DFT results

rhombohedral AlNi (R-3m) was studied in r2SCAN, where its electronic DOS in a window of about ±0.4 eV centered on the Fermi energy equals 0.475 states/eV per atom.

A (100) slab of CoPt2Ni3 (thickness ≈ 13 Å, indices referred to the ordered cell, Ru substituted for the outermost Pt) was studied in PBE, where its electronic DOS in a window of about ±0.2 eV centered on the Fermi energy equals 1.367 states/eV per atom, its spin polarization ratio near the Fermi energy equals -47.43 % and its largest local magnetic moment (spin contribution) equals 2.044 μ_B.

Within PBE, a (010)-oriented orthorhombic TiPtSi2 surface (Pmc2_1) (18.7-Å-thick slab) is found to have a surface formation energy of 1.28 J m-2.

The neutral nitrogen vacancy (VN) (next to 6 In) in rhombohedral YAl2In2N5 (R3m) (40-atom cell, chemical potentials of the pure elements) was studied in LDA, where its E_f equals 1.98 eV.

A nanosheet of monoclinic ordered InTe0.25Se0.25S0.5 (Pm) (thickness 1 layer) was studied in r2SCAN+D3(BJ), where its hole effective mass (harmonic mean over directions) equals 0.281 m0.

cubic Li3LaAg4 (Im-3m) was studied in PET-OMAD-S (machine-learned potential) (remark: doubtful: the cell and its end members may not have kept one structure), where its enthalpy of mixing ΔH_mix from the Pm-3m end members LiAg and LaAg equals 198.6 meV per atom.

a (010)-oriented monoclinic ordered Sr0.25Ca0.75O surface (C2/m) (8.6-Å-thick slab) was studied in PBEsol, where its E_vac − E_CBM equals 1.45 eV.

Within rigid-ion Morse (force field), rhombohedral ordered Mg0.5Zn0.5Sn0.25Ge0.75O3 (R3) is found to have a c44 of 52.92 GPa, a max. Γ phonon freq. (computed cell) of 840.3 1/cm, an enthalpy of mixing ΔH_mix from the R3 end members MgZnSn2O6 and MgZnGe2O6 of 15.47 meV per atom, a Poisson's ratio from the Hill-averaged bulk and shear moduli of 0.305, a speed of sound (longitudinal, polycrystalline) of 7.006 km/s and a transverse sound velocity vt of the polycrystalline aggregate of 3.708 km/s.

monoclinic B2Nb2SO7 (Cm) was studied in MACE-MPA-0 (machine-learned potential), where its mean atomic volume equals 10.9 Å^3/atom.

A nanosheet of 2H-tungsten disulfide (thickness 1 layer) was studied in r2SCAN, where its E_vac − E_VBM equals 5.91 eV. Experimentally, WS2 (R3m) has an ionisation energy of 5.74 eV (film, 1 layer).

Within PBEsol, a (100)-oriented γ-TiCu surface (7.7-Å-thick slab) is found to have a work function Φ of 3.63 eV.

Within LDA, rhombohedral ordered In0.5Ga0.5Se (R3m) is found to have a K0 of 30 GPa.

Within PBEsol, NiCu (Pm-3m) is found to have a computed band gap of 0.00 eV.

monoclinic CoCu (C2/m) was studied in EAM (force field), where its mean atomic volume equals 11.4 Å^3/atom.

Within PBEsol+D3, MgZn3S2Se2 (P3m1) (remark: doubtful: it includes the strain energy of another functional's geometry) is found to have a ΔEf of -0.83 eV atom⁻¹.

The (110) surface of zinc-blende CdTe (F-43m) (11.4 Å film) was studied in PBEsol, where its E_vac − E_VBM equals 5.21 eV. Experimentally, the (110) surface of CdTe (F-43m) has an ionisation energy of 5.78 eV ((110) face, photothreshold).